{"compound": "MgZnSe2", "space_group": "Cmmm", "method": "PBE", "remark": "without LO-TO splitting", "highest Γ-point phonon frequency [cm-1]": 297}
{"compound": "GeSi3", "space_group": "P-4m2, #115", "system": "ε_biax = -3% in the (001) plane", "method": "PET-OMat-S (machine-learned potential)", "remark": "without LO-TO splitting", "highest Γ-point phonon frequency [cm-1]": 496, "experiment": "Si0.75Ge0.25 (diamond-type random alloy, Fd-3m): highest zone-centre phonon = 502 cm⁻¹ (film, 300 K, Raman scattering)"}
{"compound": "ZnTiIr2", "space_group": "Fm-3m, #225", "system": "ε_biax = -0.8% in the (111) plane", "method": "PBE", "remark": "without LO-TO splitting", "highest Γ-point phonon frequency [cm-1]": 246}
{"compound": "SnGe3O7", "space_group": "C2", "method": "MACE-MPA-0+D3(BJ) (machine-learned potential)", "remark": "without LO-TO splitting", "highest Γ-point phonon frequency [cm-1]": 787}
{"compound": "In2MnFeO6", "space_group": "R3, #146", "method": "PET-OMat-S (machine-learned potential)", "remark": "not the ground state; without LO-TO splitting", "highest Γ-point phonon frequency [cm-1]": 552}
{"compound": "HfVO4", "space_group": "P-4m2, #115", "method": "MACE-MPA-0+D3(BJ) (machine-learned potential)", "remark": "without LO-TO splitting", "highest Γ-point phonon frequency [cm-1]": 650}
{"compound": "NaGdO2", "space_group": "I4_1/amd, #141", "system": "ε_biax = +1% in the (001) plane", "method": "PBE", "remark": "without LO-TO splitting", "highest Γ-point phonon frequency [cm-1]": 396}
{"compound": "CuPt-ordered GaAlAs2", "system": "uniaxial [0001] strain of -0.75%", "method": "LDA", "remark": "without LO-TO splitting", "highest Γ-point phonon frequency [cm-1]": 368}
{"compound": "NaAlSi", "space_group": "P4/nmm, #129", "system": "ε_biax = -0.5% in the (110) plane", "method": "PBE", "remark": "without LO-TO splitting", "highest Γ-point phonon frequency [cm-1]": 396}
{"compound": "Ta5MoN6", "space_group": "P-6m2", "method": "PET-OMat-S (machine-learned potential)", "remark": "without LO-TO splitting", "highest Γ-point phonon frequency [cm-1]": 609}
{"compound": "W2MoSi6", "space_group": "C222, #21", "system": "ε_biax = -2.4% in the (100) plane", "method": "PET-OMat-S (machine-learned potential)", "remark": "without LO-TO splitting", "highest Γ-point phonon frequency [cm-1]": 447}
{"compound": "chalcopyrite BeSiAs2", "space_group": "I-42d", "method": "PBE", "remark": "without LO-TO splitting", "highest Γ-point phonon frequency [cm-1]": 542}
{"compound": "silicon carbide (SiC)", "space_group": "P3m1, #156", "method": "PET-OMat-S (machine-learned potential)", "remark": "without LO-TO splitting", "highest Γ-point phonon frequency [cm-1]": 942, "experiment": "SiC (3C (zinc blende), F-43m): highest zone-centre phonon = 797.5 cm⁻¹ (292 K, FTIR reflectance)"}
{"compound": "scrutinyite-type tin dioxide", "method": "PBEsol", "remark": "without LO-TO splitting", "highest Γ-point phonon frequency [cm-1]": 713, "experiment": "SnO2 (rutile, P42/mnm): highest zone-centre phonon = 776 cm⁻¹ (B2g Raman)"}
{"compound": "TaVS5", "space_group": "I4mm, #107", "method": "PET-OMAD-S (machine-learned potential)", "remark": "without LO-TO splitting", "highest Γ-point phonon frequency [cm-1]": 512}
{"compound": "yttrium hexaboride (YB6)", "space_group": "Pm-3m, #221", "method": "PBEsol", "remark": "without LO-TO splitting", "highest Γ-point phonon frequency [cm-1]": 1367}